N2 Sc1 Y1 (P4/mmm, #123), 1:1 superlattice by vdW-DF-cx => polycrystalline shear modulus in the Voigt-Reuss-Hill approximation 138.2 GPa, aggregate Young's modulus Y (VRH) 328.8 GPa, Hill-averaged Poisson ratio 0.189, v_L (polycrystal) 8.344 km s⁻¹, polycrystalline shear wave velocity 5.166 km s⁻¹, Debye temperature (elastic) 721.8 K
Cr1 Cu2 Sb1 Te4 (R-3m, #166), 1:1 superlattice by optB88-vdW => maximum site-projected spin moment 3.106 Bohr magnetons
UAsS (P4/nmm) by HSE12s => calculated band gap E_g 0.00 eV [measured: band gap = 0 eV (a metal, no gap)]
CsKRuI6 (F-43m), 1 + 1 superlattice by r2SCAN => magnetic moment 0.22 μ_B/atom
HfNb2 (Cmcm) by HISS => calculated band gap E_g 0.00 eV
V2Pd (P4/nmm) by PET-OMat-S (machine-learned potential) => average volume per atom 14.1 Å3/atom
Al2 As1 Bi1 Cs2 H2 (P3m1, #156), 1:1 superlattice by LDA => formation enthalpy -0.41 eV per atom
Pd2 Ta5 V1 (P-4m2, #115) by PET-OMat-S (machine-learned potential) => formation enthalpy -0.11 eV per atom
Eu2 Ir3 Pt1 (R-3m, #166) by PBEsol => mean density of states in a window of roughly ±0.4 eV centred on E_F 2.498 states/eV per atom, electron spin polarization in an energy window around E_F 77.77 %, maximum site-projected spin moment 6.420 Bohr magnetons
SnMoO4 (I41md) by HSE06 => maximum site-projected spin moment 1.773 Bohr magnetons
Y2SeSF2 (P2/m), 1 + 1 superlattice by TPSSh => calculated band gap E_g 3.31 eV
Ge1 Sn1 Te2, sheet, two monolayers in the same orientation, tin above tellurium by PBEsol (remark: doubtful) => workfunction 4.70 eV
MgPd3Cu2 (P-3m1) by SevenNet-l3i5 (machine-learned potential) => formation enthalpy -0.38 eV per atom
Hf1 Se8 Si2 Zr1 (I-4, #82) by vdW-DF-C09 (remark: doubtful: it includes the strain energy of another functional's geometry) => formation enthalpy -0.72 eV per atom
NaSrHgBi (F-43m) by PBEsol => electron band mass 0.17 m0
Cd2 Hg1 Mg1 Se4 (I-4, #82), 1:1 superlattice by MGGAC => calculated band gap E_g 1.84 eV
Au2 Ir3 (R-3m, #166) by r2SCAN => average volume per atom 15.5 Å3/atom
In1 K2 O4 Sc1 (P-6m2, #187), 2:2 superlattice by HSE06+BSE => reflectance R at λ = 589 nm 10.72 %, n(589 nm) 1.974
Cd1 N2 Y6 Zn1 (P4/mmm, #123), 1:1 superlattice by PET-OMat-S (machine-learned potential) => elastic stiffness coefficient c44 48.57 GPa, Hill-averaged Poisson ratio 0.259, v_L (polycrystal) 4.659 km s⁻¹, polycrystalline shear wave velocity 2.656 km s⁻¹, Debye temperature (elastic) 315.0 K
Fe1 Mo1 Ti3 V3 (R-3, #148), 2:2 superlattice by HSE06 => formation enthalpy 0.20 eV per atom
Rh2AlIn (R-3m), 4 + 4 superlattice by PBEsol => average volume per atom 14.8 Å3/atom
C2 Cu3 Ni3 (R-3, #148), 2:2 superlattice by TM (remark: doubtful: it includes the strain energy of another functional's geometry) => formation enthalpy 0.31 eV per atom
Mo2 Ni3 Pt3 (R-3m, #166), 2:2 superlattice by HSE06 => calculated band gap E_g 0.00 eV
Hf2 N2 Ti1 Zr1 (P2/m, #10), 2:2 superlattice by PBEsol => formation enthalpy -1.35 eV per atom